Q: What does MACE-MPA-0 (machine-learned potential) give for Na₂TaNbO₆ (sodium tantalum niobium oxide) (P4/m)?
A: The formation enthalpy is -2.69 eV per atom.

Task: estimate the GGA-PBE result for Tl2CdGeTe4 (I-42m).
Answer: calculated band gap 0.00 eV

Task: estimate the r²SCAN result for Ge₃C (C2/m) (+2% biaxial (010) strain at constant perpendicular cell length).
Answer: near-Fermi-level density of states (DOS, window half-width ≈ 0.2 eV) 0.052 states/eV per atom, strain energy per atom 10.58 meV/atom and average in-plane stress (σxx + σyy)/2 (tensile > 0) 4.801 GPa

Task: estimate the DFT-LDA result for Mg₂ZrTiO₆ (magnesium zirconium titanium oxide) (Pmm2).
Answer: calculated band gap 2.55 eV

Task: estimate the HSE06@PBE result for HfSi₄C₅ (P3m1).
Answer: calculated min. direct gap 1.997 eV

Task: estimate the GGA-PBE result for CuPt-type In₀.₅Ga₀.₅P ((101̄0) plane strained biaxially by -1.2%).
Answer: lowest optical-branch frequency at the BZ center (negative for an imaginary mode) 61.71 1/cm

Task: estimate the PET-OMAD-S (machine-learned potential) result for PdAuGe₂ (palladium gold germanide) (Pmn2₁).
Answer: formation enthalpy -0.24 eV per atom

Q: What does HSE06@PBE give for YAl2N3 (P3m1)?
A: The calculated min. direct gap is 3.757 eV.

Task: estimate the GGA-PBE result for the Co-Ni-Al compound Co₃NiAl₄ (Im3̄m).
Answer: volumetric mass density 6.060 g/cm^3, avg. NN distance rNN 2.481 Å, a-axis length 5.731 Å and average distance from the Al site to its 8 nearest neighbors 2.481 Å

Task: estimate the PBE+D3(BJ) result for BiS2 (P-3m1) (remark: doubtful: it relaxed to a cell whose proportions differ from the given one's by over 8%).
Answer: formation enthalpy -0.21 eV per atom

Q: What does GGA-PBE give for Al7PAs6 (R3m)?
A: The formation enthalpy is -0.51 eV per atom.

Task: estimate the HSE06@PBE result for InGa₃Al₂Sb₆ (indium gallium aluminum antimonide) (Cm) (-2.4% [010] uniaxial strain).
Answer: calculated band gap 0.79 eV

Task: estimate the GGA-PBE result for alpha-LiAlO₂ (-1.5% [0001] uniaxial strain).
Answer: V/N 8.1 Å³ per atom
When unstrained LiAlO2 (P41212) is measured, the volume is 10.52 Å³/atom (diffraction).

Q: What does GGA-PBE give for CuMnO₂ (copper manganese oxide) (P4/mmm) (under 6 GPa)?
A: The near-Fermi-level density of states (DOS, window half-width ≈ 0.4 eV) is 0.427 states/eV per atom and the largest local magnetic moment (spin contribution) is 4.086 μ_B.
In experiments on CuMnO2 (triclinic, magnetically ordered, P-1) at ambient pressure, the ordered moment is 3.05 μB (powder, for Mn, earlier neutron diffraction).

Q: What does PET-OMat-S (machine-learned potential) give for ordered ZnS₀.₅Se₀.₅ (P6₃mc) ((0001) plane strained biaxially by +1%)?
A: The V/N is 22.2 Å³ per atom.

Task: estimate the r²SCAN result for ordered AlP₀.₅As₀.₅ (P3m1) (remark: doubtful).
Answer: effective mass of electrons 0.32 m₀